First-principles data

formula, symmetry, case, method, remark, result, experiment
tetragonal P₂W, No. 139, -, DFT (LDA), -, heat of formation -0.13 eV per atom, -
hexagonal AgAsCa, No. 194, under uniaxial strain of +1% in the [11-20] direction, DFT-PBEsol, -, V/N 21.7 Å³/atom, unstrained AgAsCa (P-62m): volume 21.32 Å³/atom (diffraction)
tetragonal AlP₂Sc, No. 123, -, SevenNet-l3i5 (machine-learned potential), -, arithmetic mean of the Voigt and Reuss shear moduli 32.81 GPa; isotropic Young's modulus in the Voigt–Reuss–Hill (VRH) scheme 88.42 GPa; elastic constant C11 150.2 GPa; elastic constant C12 81.51 GPa; elastic constant C13 65.98 GPa; elastic constant C33 143.6 GPa, -
2H-SiC, P63mc, -, TASK, -, calculated minimum vertical band gap 5.047 eV, "SiC (3C, F-43m): smallest direct gap 6.0 eV (298 K)"
ilmenite-type ZnSnO3, R-3, +3% biaxial strain in the (0001) plane, DFT-PBEsol, -, perpendicular strain ε⊥ along the (0001) normal -2.673 %, -
cubic AlMo₆Pt, No. 200, under uniaxial strain of +1.5% in the [111] direction, MACE-MPA-0 (machine-learned potential), -, V/N 15.7 Å³/atom, -
ilmenite-type GeO₃Zn, No. 148, -, HSE06@PBE, -, calculated minimum vertical band gap 4.481 eV, -
monoclinic ordered Mg₀.₇₅Zn₀.₂₅O, No. 12, under biaxial strain of +1% in the (001) plane, PET-OMat-S (machine-learned potential), without LO-TO splitting, ω_max(Γ) 531 cm⁻¹, -
trigonal CsMo₂O₈V, No. 164, at a pressure of 4 GPa, MACE-MPA-0 (machine-learned potential), -, V/N 17.9 Å³/atom, CsMo2O8V (P-3m1) at ambient pressure: volume 18.45 Å³/atom (diffraction)
ZrSi3O8, Cmmm, -, DFT-PBEsol, -, min. optical phonon freq. at Γ (imag. as negative) -79.34 cm⁻¹, -
α-quartz GeO2, P3221, -0.75% uniaxial strain along [1-100], WC, doubtful, hole effective mass (harmonic mean over directions) 7.620 m_0, -
Hg2SSe, P-4m2, -, PET-OMAD-S (machine-learned potential), -, arithmetic mean of the Voigt and Reuss shear moduli 13.48 GPa; isotropic Young's modulus in the Voigt–Reuss–Hill (VRH) scheme 37.31 GPa; elastic constant C11 79.01 GPa; elastic constant C12 33.28 GPa; elastic constant C13 48.24 GPa; elastic constant C33 63.40 GPa, -
HfNb2TiO8, Cmm2, -, MACE-MPA-0 (machine-learned potential), -, bulk elastic modulus 195 GPa, -
cassiterite (O₂Sn), -, at a pressure of 4 GPa, DFT-PBEsol, -, cell parameter a 4.733 angstrom; lattice constant c 3.205 angstrom; crystal density 6.970 g cm⁻³; mean nearest-neighbour (NN) spacing 2.048 angstrom; min. Sn–1NN distance 2.048 angstrom; longest Sn bond length in the first coordination shell 2.063 angstrom, "O2Sn (P42/mnm) at ambient pressure: density 7 g/cm³ (288 to 298 K); O2Sn (tetragonal, P42/mnm) at ambient pressure: a = 4.742, c = 3.189 Å (powder, XRD Rietveld refinement)"
cubic F₃RbZn, -, -, DFT-r2SCAN, -, static k value 7.5, -
thortveitite-type O₇Sc₂Si₂, -, -, DFT-PBE, -, min. optical phonon freq. at Γ (imag. as negative) 131.2 cm⁻¹, -